When tetragonal NbTiO4 (space group I-4m2, #119) is calculated with PBEsol, the magnetic moment per atom is 0.09 μB per atom. We ran LAK on a neutral vacancy on the tantalum sublattice in orthorhombic TaTi3Si4 (space group Pmmm, #47) (supercell size: 32 atoms, reference: pure elements) (remark: doubtful: it includes the strain energy of another functional's geometry) and found that its defect formation energy is 0.91 eV. We ran r2SCAN+rVV10 on a neutral Te-on-Sb antisite (site 1 of 3) in BiSb3SeTe5 (space group Cm) (30-atom cell, from the pure elements) (remark: doubtful) and found that its defect formation energy is 1.08 eV. When the (100) surface plane of tetragonal ordered Sc0.75Ga0.25N (space group I4/mmm, #139) (4.5 Å thick layer) is calculated with LDA (remark: doubtful: it includes the strain energy of another functional's geometry), the surface energy is 1.31 J/m^2. When the (010) surface plane of orthorhombic AuGa (space group Pnma, #62) (5.6 Å thick layer) is calculated with PBE, the work function φ is 4.24 eV. We ran PBE on rhombohedral ordered ZnGa0.5Al1.5O4 (space group R-3m, #166) (remark: doubtful: it includes the strain energy of another functional's geometry) and found that its E_form is -2.36 eV atom⁻¹. When cubic VNiSi (space group F-43m, #216) is calculated with AM05 (remark: doubtful: it includes the strain energy of another functional's geometry), the E_form is -0.36 eV atom⁻¹. We ran PBEsol on CsRb5Au2Ge8 (space group Pmm2) and found that its mean atomic volume is 32.6 Å^3/atom. When the (100) surface plane of orthorhombic ordered Zr0.5Ti0.5Si (space group Pmn2_1, #31) (7.4 Å thick layer) is calculated with LDA (remark: doubtful: it includes the strain energy of another functional's geometry), the surface energy is 2.20 J/m^2. When bromine at the selenium position (site 1 of 5) in monoclinic ordered In0.75Ga0.25Se0.625S0.375 (space group Pm, #6) (20% Br doping) is calculated with revPBE+D3(BJ), the calculated largest energy gap near the Fermi level is 0.497 eV and the calculated HOMO-LUMO energy gap ΔEHL is 0.000 eV. When the (001) surface of wulfenite (PbMoO4) (space group I41/a) (9.2 Å film) is calculated with RPBE (remark: doubtful: it includes the strain energy of another functional's geometry), the surface energy is 0.18 J/m^2. We ran PBEsol0 on the (11-20) surface plane of trigonal AuYS2 (space group P3m1, #156) (11.0 Å thick layer) (remark: doubtful: the cells may differ in a second way, such as a distortion that only some of them made, so their differences needn't come from the stated change) and found that its calculated minimum direct band gap is 2.345 eV. We ran MACE-MPA-0 (machine-learned potential) on monoclinic Ge4Bi3SbTe10 (space group Pm, #6) and found that its E_form is -0.13 eV atom⁻¹. When the (11-20) surface plane of theta-TaN (space group P-6m2, #187) (7.3 Å thick layer) is calculated with PBEsol, the work function φ is 4.49 eV. When TaN (phase not stated) is measured, the work function is 4.3 eV (film, approximate, gate metal). When germanium at the silicon position (3-fold site) in trigonal WRuSi (space group P31m, #157) (1 in every 9 substituted) is calculated with PET-OMat-S (machine-learned potential), the substitution energy is 1.13 eV. We ran SevenNet-0 (machine-learned potential) on vacancy-ordered double perovskite Cs2SnCl6 and found that its mean atomic volume is 34.8 Å^3/atom. In the lab, it shows a volume of 30.77 Å³/atom (diffraction).